* C50H60N4S2 (space group P-1), P = 4 GPa: BEEF-vdW volume 8.1 Å³ per atom [experimental value: C50H60N4S2 (P-1) at ambient pressure: volume = 9.71 Å³/atom (293 K, diffraction)]
* Ti3Cu7 (space group C2/m): PBEsol formation energy 0.00 eV per atom
* LaLuAl2O6 (space group P4/mmm): r²SCAN mean electron effective mass 0.51 electron masses
* Ni2Al (space group Pnma): SG4 density of states within about 0.4 eV of the Fermi level 0.625 states/eV per atom
* MnFe8Pd2Ni (space group Pmm2), -1.2% uniaxial strain along [001]: HSE06 calculated band gap 0.00 eV
* Te3Se4 (space group C2/m): r2SCAN+D3(BJ) lattice constant a 12.74 Å, lattice constant b 3.868 Å, lattice constant c 9.315 Å, density 5.533 g/cm³, mean distance to the nearest neighbour 2.706 Å, β of the conventional cell 114.0 °
* NbCrSi3C5 (space group P3m1): SevenNet-l3i5 (machine-learned potential) volume 11.3 Å³ per atom
* Ti8Cr (space group I4/mmm): HSEsol calculated band gap 0.00 eV
* CsInCdCl6 (space group P312): r²SCAN elastic constant C33 18.81 GPa, elastic constant C44 6.50 GPa, Poisson's ratio (Hill average) 0.338, longitudinal speed of sound in a polycrystal 2.869 km/s, transverse speed of sound in a polycrystal 1.418 km/s, elastic Debye temperature 146.3 K
* Pb3ZnS4 (space group P-43m): r²SCAN density 5.462 g/cm³, mean distance to the nearest neighbour 2.555 Å, lattice constant a 6.282 Å, mean distance from the S site to its first shell of neighbours 2.376 Å
* SrMgSb (space group I4/mmm): MACE-MPA-0 (machine-learned potential) formation energy -0.72 eV per atom
* Sc3Ag2In (space group P4/mmm): LDA+SOC density of states within about 0.2 eV of the Fermi level 0.942 states/eV per atom
* LiHf2N3 (space group P-3m1): DD-PBE0 calculated band gap 2.69 eV
* RbGaBr6 (space group P1): WC (remark: doubtful) mean electron effective mass 2.16 electron masses
* InYAl (space group P-62m), in the unit cell of InYZn: r²SCAN mean distance to the nearest neighbour 2.818 Å, mean distance from the Al site to its 9 nearest neighbours 2.956 Å
* Mo2SnS3Se3 (space group P3m1): HSE12s calculated band gap 0.00 eV
* Ir2Co8NiRu (space group C2): PET-OMat-S (machine-learned potential) bulk modulus 170 GPa
* CdMg3O4 (space group R-3m): HSE06 calculated smallest direct gap 3.958 eV
* MgMoN2 (space group P-6m2): r²SCAN density 6.156 g/cm³, mean distance to the nearest neighbour 2.111 Å, lattice constant a 2.909 Å, lattice constant c 21.83 Å
* Ni2CuSn (space group P4/mmm): PET-OMat-S (machine-learned potential) shear modulus (Hill average) 56.89 GPa, Young's modulus (Hill average) 151.1 GPa, elastic constant C11 209.3 GPa, elastic constant C12 104.6 GPa, elastic constant C13 125.3 GPa, elastic constant C33 191.9 GPa
* Ge2Si (space group I4/mmm), optimized from the MoSi2 prototype: HSE06 density of states within about 0.2 eV of the Fermi level 0.376 states/eV per atom, mean Fermi velocity 12.15 10⁵ m/s
* C3H6S (space group P21/c): HSE06+D3(BJ) calculated band gap 3.01 eV
* MgAgZn2Te4 (space group Ama2): rev-vdW-DF2 (remark: doubtful: it includes the strain energy of another functional's geometry) formation energy -0.37 eV per atom
* Au5Mn2Sb (space group I4/mmm): LDA density of states within about 0.2 eV of the Fermi level 0.596 states/eV per atom, largest spin moment on one atom 3.690 μB
* Al3SbO7 (space group R3m): HSE06 formation energy -2.41 eV per atom
* CsRbMgFeH6 (space group P3m1): r²SCAN (remark: doubtful) mean electron effective mass 1.08 electron masses
* Zr3Fe8Zn (space group R3m), spins ferromagnetic: r²SCAN net magnetic moment 1.15 μB per atom
* Pb3SnTe4 (space group C2/m), biaxially strained by +1% in the (001) plane: CHGNet 0.3.0 (machine-learned potential) volume 34.9 Å³ per atom
* IrCo (space group Pm-3m), in the unit cell of IrAl: revTPSS density of states within about 0.2 eV of the Fermi level 1.346 states/eV per atom, mean Fermi velocity 3.498 10⁵ m/s, spin polarisation near the Fermi level -27.08 %, largest spin moment on one atom 2.117 μB
* In8PAs4Sb3 (space group R3m): HSE06 calculated band gap 0.00 eV
* CmS2 (space group P2_1/m), -0.8% axial strain in the [001] direction: PBEsol longest distance from Cm to its first shell of neighbours 2.887 Å, mean transverse strain 0.168 %
* Ga5Al2Sb7 (space group I-4m2), -2.4% axial strain in the [001] direction: HSE06 volume 28.8 Å³ per atom